NaSr2InI2Br4 (space group No. 1) by DFT (LDA) => mean atomic volume 35.6 Å³/atom
Mg2CdZnSe2S2 (space group C2) by r2SCAN+D3(BJ) => mean atomic volume 23.8 Å³/atom
HfSnS4 (space group No. 10) by HSE06+D3(BJ) => mean atomic volume 21.7 Å³/atom
TaV2C2 (space group R-3m) by r2SCAN+SOC => mean atomic volume 11.1 Å³/atom
Al2AsSb (space group P3m1), at 1.5 GPa by DFT-r2SCAN => mean atomic volume 25.5 Å³/atom
Ti3NbIn2 (space group P4/mmm), at 10 GPa by DFT-PBEsol => mean atomic volume 16.7 Å³/atom
Zr6C2N (space group P-31m) by DFT-PBEsol => mean atomic volume 16.5 Å³/atom
SnPtS3Se (space group Cm) by r2SCAN+rVV10 => mean atomic volume 22.3 Å³/atom
ZrAu (space group P4/mmm) by MACE-MPA-0 (machine-learned potential) => mean atomic volume 19.8 Å³/atom
elemental silicon-III by TPSS => mean atomic volume 18.2 Å³/atom; vs observed: volume 18.26 Å³/atom (diffraction)
MgMoAu2 (space group No. 123) by PET-OMat-S (machine-learned potential) => mean atomic volume 17.1 Å³/atom
LaAgOSe (space group No. 129), ε_[001] = +1%, uniaxial by MACE-MPA-0 (machine-learned potential) => mean atomic volume 20.2 Å³/atom
ZrNi4Ga (space group No. 216) by DFT-r2SCAN => mean atomic volume 12.7 Å³/atom
K4ZnSb2 (space group No. 166) by DFT-r2SCAN => mean atomic volume 42.8 Å³/atom
CdZrF6 (space group Fm-3m), at 16 GPa by WC => mean atomic volume 16.4 Å³/atom
zinc-blende cadmium monosulfide by AFQMC => mean atomic volume 24.9 Å³/atom; vs observed: volume 24.81 Å³/atom (diffraction)
TaNi2Si2 (space group No. 69) by MS0 => mean atomic volume 12.5 Å³/atom
TiTa2Si6 (space group No. 21) by DFT-r2SCAN => mean atomic volume 14.3 Å³/atom
FrCdI3 (space group No. 221) by DFT-PBEsol => mean atomic volume 41.2 Å³/atom
BaV2O6 (space group C2/m) by DFT-PBEsol => mean atomic volume 17.9 Å³/atom
ordered Cs0.5Li0.5I (space group No. 129), ε_[001] = +1.5%, uniaxial by PET-OMat-S (machine-learned potential) => mean atomic volume 43.8 Å³/atom
CsRbOsO2F4 (space group No. 8), (001) plane strained biaxially by -3% by SevenNet-l3i5 (machine-learned potential) => mean atomic volume 18.5 Å³/atom
Nb2WC2 (space group R3m) by DFT-r2SCAN => mean atomic volume 12.4 Å³/atom
L21 MnCo2Al, (001) plane strained biaxially by -0.8% by DFT-PBEsol => mean atomic volume 11.1 Å³/atom